Volume: theory against experiment

C4H2ClN3O2 (Pna21)
- lab: 12.69 Å³/atom (293 K, diffraction)
- calculated, r2SCAN+rVV10: 11.63 Å³/atom

C6H6NO5P (Fdd2)
- lab: 9.93 Å³/atom (295 K, diffraction)
- calculated, r2SCAN+rVV10: 9.49 Å³/atom

Zr11Sb18 (I-42d)
- lab: 23.73 Å³/atom (293 K, diffraction)
- calculated, r2SCAN meta-GGA: 24.25 Å³/atom

Sm4O4Se3 (Amm2)
- lab: 19.02 Å³/atom (293 K, diffraction)
- calculated, r2SCAN+rVV10: 18.95 Å³/atom
- calculated, DFT (PBE): 19.52 Å³/atom
- calculated, r2SCAN meta-GGA: 19.2 Å³/atom

YVO4 (I41/amd)
- lab: 13.28 Å³/atom (diffraction)
- lab: 13.28 Å³/atom (diffraction)
- calculated, r2SCAN+rVV10: 13.19 Å³/atom
- calculated, r2SCAN meta-GGA: 13.32 Å³/atom
- calculated, DFT (PBEsol): 13.15 Å³/atom
- calculated, r2SCAN0: 13.09 Å³/atom
- calculated, PET-OMAD-S+D3(BJ) (machine-learned potential): 12.93 Å³/atom
- calculated, DFT-LDA: 12.74 Å³/atom
- calculated, DFT (PBE): 13.6 Å³/atom
- calculated, r2SCANh: 13.21 Å³/atom

MnUF6·3H2O (C2/c)
- lab: 10.23 Å³/atom (294 K, diffraction)
- calculated, r2SCAN+U: 10.16 Å³/atom

C3S8 (P-1)
- lab: 20.98 Å³/atom (diffraction)
- calculated, HSE06+D3: 22.31 Å³/atom
- calculated, r2SCAN+D3(BJ): 20.5 Å³/atom
- calculated, PET-OMat-S+D3(BJ) (machine-learned potential): 19.77 Å³/atom
- calculated, r2SCAN+rVV10: 20.34 Å³/atom
- calculated, MACE-MPA-0+D3(BJ) (machine-learned potential): 20.07 Å³/atom
- calculated, optB88-vdW: 20.48 Å³/atom
- calculated, DFT-LDA: 18.3 Å³/atom
- calculated, rVV10: 20.43 Å³/atom

(NH4)2BeF4 (Pnma)
- lab: 7.87 Å³/atom (diffraction)
- calculated, r2SCAN+rVV10: 7.54 Å³/atom

tetragonal BiOCl (P4/nmm)
- lab: 18.52 Å³/atom (diffraction)
- lab: 18.49 Å³/atom (293 K, diffraction)
- lab: 18.59 Å³/atom (diffraction)
- calculated, HSE06 hybrid DFT: 19.81 Å³/atom
- calculated, SevenNet-0+D3(BJ) (machine-learned potential): 18.56 Å³/atom
- calculated, SCAN: 18.95 Å³/atom
- calculated, DFT (PBE): 20.79 Å³/atom
- calculated, r2SCAN+D3(BJ): 18.59 Å³/atom
- calculated, BLYP+D3: 20.31 Å³/atom
- calculated, PBE0: 19.74 Å³/atom
- calculated, DFT-LDA: 17.68 Å³/atom

Sn3(PO4)2 (P21/c)
- lab: 16.85 Å³/atom (diffraction)
- calculated, r2SCAN meta-GGA: 17.3 Å³/atom
- calculated, r2SCAN+rVV10: 15.57 Å³/atom

Li2CaSiO4 (I-42m)
- lab: 10.33 Å³/atom (diffraction)
- calculated, r2SCAN meta-GGA: 10.21 Å³/atom
- calculated, DFT (PBEsol): 10.16 Å³/atom
- calculated, HSE06 hybrid DFT: 10.27 Å³/atom
- calculated, PET-MAD-S 1.6 (machine-learned potential): 10.19 Å³/atom
- calculated, DFT (PBE): 10.6 Å³/atom
- calculated, BEEF-vdW: 10.73 Å³/atom
- calculated, HSEsol: 9.97 Å³/atom
- calculated, r2SCAN+rVV10: 10.1 Å³/atom

C20H20S4Sn (I-4)
- lab: 11.41 Å³/atom (100 K, diffraction)
- calculated, r2SCAN+rVV10: 11.01 Å³/atom